Experimentally, O4SiZr (I41/a) at ambient pressure has a volume of 10.09 Å³/atom (diffraction).
Task: estimate the CHGNet 0.3.0 (machine-learned potential) result for scheelite-type O$_4$SiZr (at 12 GPa).
Answer: average volume per atom 9.7 Å³ per atom

Q: What does PET-MAD-S 1.6+D3(BJ) (machine-learned potential) give for Xe (P6$_3$/mmc, #194)?
A: The average volume per atom is 58.4 Å³ per atom.

Task: estimate the r2SCAN-L result for Br$_4$CuGa (I$\bar{4}$, #82) (remark: doubtful: it relaxed to a cell whose proportions differ from the given one's by over 8%).
Answer: average volume per atom 29.0 Å³ per atom

Task: estimate the r²SCAN result for CdHg$_2$Te$_4$Zn (R3m, #160).
Answer: average volume per atom 27.1 Å³ per atom

Q: What does TPSS give for NaO$_8$P$_3$ (C2/m, #12)?
A: The average volume per atom is 11.8 Å³ per atom.

Q: What does PBEsol give for MnWCr10 (P-1)?
A: The average volume per atom is 11.5 Å³ per atom.

Q: What does GFN1-xTB (tight binding) give for Al$_2$As$_3$Ga$_2$P (P3m1, #156)?
A: The average volume per atom is 22.6 Å³ per atom.

Measurements on unstrained Cs2F6Si (Fm-3m) find a volume of 19.52 Å³/atom (diffraction).
Task: estimate the BLYP result for Cs$_2$F$_6$Si (Fm$\bar{3}$m, #225) (+2% (111) biaxial strain).
Answer: average volume per atom 21.2 Å³ per atom

Q: What does PBEsol give for PdAuSn6 (R-3)?
A: The average volume per atom is 24.2 Å³ per atom.

Q: What does HSE06 give for In$_4$Mn$_2$Sc (I4/mmm, #139)?
A: The average volume per atom is 21.8 Å³ per atom.

When Ge (Fd-3m) is measured, the volume is 22.63 Å³/atom (298 K, diffraction).
Task: estimate the LDA result for 4H-Ge (P63/mmc).
Answer: average volume per atom 22.6 Å³ per atom

Task: estimate the MACE-MPA-0 (machine-learned potential) result for USnS (P4/nmm).
Answer: average volume per atom 22.7 Å³ per atom

Q: What does HISS give for Ti$_4$W$_5$ (I4/mmm, #139)?
A: The average volume per atom is 16.0 Å³ per atom.

Experimentally, DyMg3 (Fm-3m) has a volume of 23.99 Å³/atom (diffraction).
Q: What does PBEsol give for DyMg$_3$ (Fm$\bar{3}$m, #225) (remark: not the ground state)?
A: The average volume per atom is 24.2 Å³ per atom.

Q: What does HISS give for Cs2Rb2Mg4Sb3As (I4mm)?
A: The average volume per atom is 34.1 Å³ per atom.

Q: What does SevenNet-0 (machine-learned potential) give for C$_3$La$_2$Mo$_2$ (C2/m, #12)?
A: The average volume per atom is 16.5 Å³ per atom.

When O2Si (P3221) is measured, the volume is 12.55 Å³/atom (diffraction).
Task: estimate the LDA result for quartz (O$_2$Si) (P3$_2$21, #154).
Answer: average volume per atom 12.2 Å³ per atom

Q: What does Stillinger-Weber (force field) give for STe$_2$Zn$_3$ (P3m1, #156) (uniaxial strain ε = +0.5% along [1$\bar{1}$00])?
A: The average volume per atom is 25.5 Å³ per atom.

Task: estimate the rev-vdW-DF2 result for HfS$_{10}$Ti$_3$V (P3m1, #156).
Answer: average volume per atom 19.0 Å³ per atom

Q: What does PBEsol give for Cd$_8$S$_3$SeTe$_4$ (Pm, #6) (at 3 GPa)?
A: The average volume per atom is 28.1 Å³ per atom.

Q: What does r²SCAN give for AlGeMo (I4mm, #107)?
A: The average volume per atom is 15.0 Å³ per atom.

Task: estimate the r²SCAN result for AlFe$_{14}$Sn (Cmmm, #65).
Answer: average volume per atom 12.4 Å³ per atom

Q: What does PBEsol give for C$_2$HfN$_2$W$_3$ (C2/m, #12)?
A: The average volume per atom is 10.6 Å³ per atom.

Q: What does r²SCAN give for AlCo$_6$Rh (P$\bar{6}$m2, #187)?
A: The average volume per atom is 11.5 Å³ per atom.